crystal & symmetry & case & measured & method & remark & result \\
\hline
wurtzite ZnTe & P63mc & -1.2% biaxial strain in the (10-10) plane & unstrained ZnTe (F-43m): electronic permittivity = 7.28; unstrained ZnTe (cubic (-43m), F-43m): refractive index = 2.91 (at 700 nm) & AM05+U & - & average high-frequency dielectric constant 8.200; directionally averaged long-wavelength refractive index 2.864 \\
BiSbO$_4$ & P1 & - & - & r2SCAN & - & average high-frequency dielectric constant 5.600; directionally averaged long-wavelength refractive index 2.366 \\
Cs3RbSr2Ca2As4 & Fmm2 & - & - & PBEsol & doubtful & average high-frequency dielectric constant 6.284; directionally averaged long-wavelength refractive index 2.507 \\
ordered In$_{0.5}$Ga$_{0.5}$N & P2/m & - & - & r2SCAN & doubtful & average high-frequency dielectric constant 8.383; directionally averaged long-wavelength refractive index 2.895 \\
Fr2PtH2 & I4/mmm & - & - & PBEsol & - & average high-frequency dielectric constant 5.809; directionally averaged long-wavelength refractive index 2.410 \\
RaPdO$_3$ & P6$_3$mc & - & - & LDA & - & average high-frequency dielectric constant 5.628; directionally averaged long-wavelength refractive index 2.372 \\
Ca$_2$CdO$_3$ & Immm & - & - & PBEsol & doubtful & average high-frequency dielectric constant 4.944; directionally averaged long-wavelength refractive index 2.224 \\
KNa$_2$TlBr$_3$Cl & Pm & - & - & PBEsol & - & average high-frequency dielectric constant 3.285; directionally averaged long-wavelength refractive index 1.812 \\
BeCd$_4$S$_5$ & I-4 & - & - & N12 & - & average high-frequency dielectric constant 5.671; directionally averaged long-wavelength refractive index 2.381; optical birefringence (extraordinary minus ordinary) 0.009 \\
Rb2NaTiOF5 & I4mm & - & - & r2SCAN & - & average high-frequency dielectric constant 2.307; directionally averaged long-wavelength refractive index 1.519; optical birefringence (extraordinary minus ordinary) 0.045 \\
Rb$_2$HfCl$_2$I$_4$ & C2/m & - & - & LDA & - & average high-frequency dielectric constant 3.909; directionally averaged long-wavelength refractive index 1.977 \\
NaCuC$_2$ & P4/mmm & biaxially strained by -1% in the (110) plane & - & PBEsol & doubtful & average high-frequency dielectric constant 5.011; directionally averaged long-wavelength refractive index 2.239 \\